Calculated properties

| Crystal | Space group | Method | Remark | Bulk modulus B [GPa] | measured |
|---|---|---|---|---|---|
| zircon erbium vanadate | - | revTPSS | - | 139 | bulk modulus = 134 GPa (single crystal, single-crystal XRD in helium) |
| elemental lead | #225 | HSE | - | 45 | bulk modulus = 43.4 GPa (single crystal, from elastic constants) |
| cubic strontium difluoride | - | HSE06+D3 | - | 75 | bulk modulus = 67 GPa |
| rock-salt lithium bromide | #225 | HSE | - | 27 | bulk modulus = 24.3 GPa (piston volume) |
| CeNiC2 | #38 | r²SCAN+D4, Reuss's bound, as under hydrostatic pressure | - | 138 | - |
| Mg7Si4O14(OH)2 | #5 | revPBE+D3 | - | 139 | Mg1.75SiH0.5O4 (alloy, hydrous wadsleyite, Imma): bulk modulus = 153 GPa (single crystal, isothermal, K' fixed at 4, high-pressure X-ray diffraction) |
| antifluorite diberyllium boride | #225 | PBE0 | - | 152 | bulk modulus = 124 GPa (298 K, adiabatic) |
| CuSe3Br | #53 | optB86b-vdW | - | 23 | - |
| ytterbium(II) telluride | #225 | PET-OMat, Reuss's bound at 300 K, on a structure that the potential relaxed and DFT didn't | - | 61 | bulk modulus = 46 GPa (powder, high-pressure X-ray diffraction) |
| AlTi4N3 | P63/mmc | vdW-DF3-opt2 | - | 207 | bulk modulus = 216 GPa (MAX phase) |
| Si2ON2 | Cmc21 | PET-OMat, Reuss's bound at 300 K, on a structure that the potential relaxed and DFT didn't | - | 133 | - |
| wurtzite CdS | P63mc | vdW-DF2 | - | 46 | bulk modulus = 62.7 GPa (greenockite, single crystal, 298 K, adiabatic) |
| sodium tetrahydridoborate | #137 | r²SCAN | - | 23 | bulk modulus = 22.2 GPa (tetragonal) |
| CeCoIn5 | #123 | LDA | - | 86 | bulk modulus = 72.8 GPa |
| L12 trinickel aluminide | - | r²SCAN+D4 | - | 209 | bulk modulus = 165 GPa (powder, energy-dispersive XRD in diamond anvil cell) |
| chalcopyrite-type zinc germanium diphosphide | - | GGA-PBE | - | 74 | bulk modulus = 79 GPa (energy-dispersive x-ray diffraction in a diamond anvil cell) |
| iridium | - | vdW-DF3-opt2 | - | 367 | bulk modulus = 355 GPa (fcc) |
| Nb2AlC MAX phase | - | LAK | - | 181 | bulk modulus = 165 GPa (sound velocities) |
| RTP (RTP) | - | r²SCANh | - | 92 | - |
| orthorhombic calcium metastannate | - | PBE+D3 | - | 150 | bulk modulus = 166 GPa (powder, ultrasonic interferometry) |
| manganese bismuth telluride | #166 | r²SCAN+D3, Reuss's bound, as under hydrostatic pressure | D3 may have made this false | 30 | - |
| hauerite (MnS2) | Pa-3 | BLYP | - | 48 | bulk modulus = 76 GPa (hauerite, static compression) |
| CeRhIn5 | #123 | revPBE+D3 | - | 79 | bulk modulus = 82.5 GPa (tetragonal HoCoGa5 type, single crystal, 300 K, resonant ultrasound spectroscopy) |
| B2 TiCo | #221 | r²SCAN0 | - | 152 | bulk modulus = 154 GPa |
| orthorhombic perovskite lanthanum gallium oxide | - | PET-MAD, Reuss's bound at 300 K, on a structure that the potential relaxed and DFT didn't | - | 163 | bulk modulus = 165 GPa (second-order Birch-Murnaghan fit to published V-P data) |
| TlSe-type thallium indium selenide | - | r²SCAN+rVV10, Reuss's bound at 300 K | - | 28 | - |
| cerous phosphate | #14 | r²SCAN0 | - | 125 | bulk modulus = 121 GPa (polycrystal) |
| otavite (CdCO3) | R-3c | GGA-PBE | - | 89 | bulk modulus = 98 GPa (powder, 295 K, X-ray P-V data to 7.3 GPa) |
| RbCaF3 | Pm-3m | AM05 | - | 48 | bulk modulus = 50 GPa (295 K, high-pressure neutron powder diffraction) |
| EuIrGe3 | #107 | BEEF-vdW | - | 84 | bulk modulus = 100 GPa (powder, 295 K, synchrotron XRD to 38 GPa in neon) |
| PdH | Fm-3m | LDA | - | 220 | bulk modulus = 130 GPa (298 K, DAC XRD compression) |
| YCrO4 | I41/amd | GGA-PBEsol | - | 137 | bulk modulus = 136 GPa (zircon, powder, 300 K, high-pressure XRD) |